We ran MS2 on NaCl-type YbS and found that its elastic constant C33 is 199 GPa, its elastic constant C44 is 41.7 GPa and its elastic constant C66 is 41.7 GPa.
When cubic ScF3 is calculated with r2SCAN, the elastic constant C33 is 272 GPa, the elastic constant C44 is 19.3 GPa and the elastic constant C66 is 19.3 GPa.
When RuO2 (ruthenium oxide) (space group Pa-3) is calculated with AM05, the elastic constant C33 is 502 GPa, the elastic constant C44 is 173 GPa and the elastic constant C66 is 173 GPa. Experimentally, RuO2 (Pa-3) has a C44 of 144 GPa (Brillouin scattering).
We ran HSEsol on PbFeO4B (space group Pnma) and found that its elastic constant C33 is 116 GPa, its elastic constant C44 is 72.5 GPa and its elastic constant C66 is 51.6 GPa.
We ran rev-vdW-DF2 on cubic HgTe (space group F-43m) and found that its elastic constant C33 is 46.0 GPa, its elastic constant C44 is 18.0 GPa and its elastic constant C66 is 18.0 GPa. As measured, it has a C44 of 22.2 GPa.
When Sr2Co2O5 (strontium cobalt oxide) (space group Ima2) is calculated with LDA, the elastic constant C33 is 228 GPa, the elastic constant C44 is 46.1 GPa and the elastic constant C66 is 57.4 GPa.
When Bi12GeO20 (space group I23) is calculated with r2SCAN+D3, the elastic constant C33 is 137 GPa, the elastic constant C44 is 27.9 GPa and the elastic constant C66 is 27.9 GPa. When it is measured, the C44 is 25.5 GPa (single crystal, constant electric field).
When antifluorite PbMg2 is calculated with r2SCAN, the elastic constant C33 is 80.0 GPa, the elastic constant C44 is 36.4 GPa and the elastic constant C66 is 36.4 GPa. In experiments on it, the C44 is 30.9 GPa.